DFT results

GGA-PBEsol gives the (10$\bar{1}$0) surface of dichromium carbide (space group P$\bar{3}$m1) (slab thickness = 4.9 Å) (remark: doubtful) an avg. NN distance r$_{NN}$ of 1.917 Å, a z$_{max}$ − z$_{min}$ of the slab's atomic positions of 3.315 Å and a closest atom–atom distance of 1.886 Å. PET-OMAD-S (machine-learned potential) predicts that 2H-germanium carbide has a mean atomic volume of 11.9 Å³/atom. GGA-PBEsol predicts that a (001) surface slab of CoFe (~8 Å slab cut parallel to the {110} planes of the cubic parent structure) has a magnetic moment per atom of 2.21 μB per atom. MEAM (force field) predicts that the (001) surface of Pd2Ni3 (space group Immm) (20.3 Å film) has a specific surface energy of 1.82 J m⁻². GGA-PBE predicts that the (100) surface of BaCuGaP$_2$ (space group I$\bar{4}$m2) (slab thickness = 7.9 Å) has a specific surface energy of 0.54 J m⁻². B3LYP gives strontium titanium trioxide (space group Pm) a theoretical largest E$_g$ near the Fermi energy of 3.625 eV and a theoretical energy gap between occupied and unoccupied states of 3.625 eV. In the lab, SrTiO3 (perovskite, Pm-3m) shows a band gap of 3.3 eV. GGA-PBEsol gives neutral H at an interstitial site (H$_{i}$) in indium gallium zinc oxide (space group R3m) (periodic cell with 28 atoms) a maximum host-atom displacement of 0.424 Å. optB88-vdW gives a (010) surface slab of PdNiSi$_2$ (≈12-Å-thick layer, indices in the ordered crystal's lattice basis) an electron work function of 4.35 eV.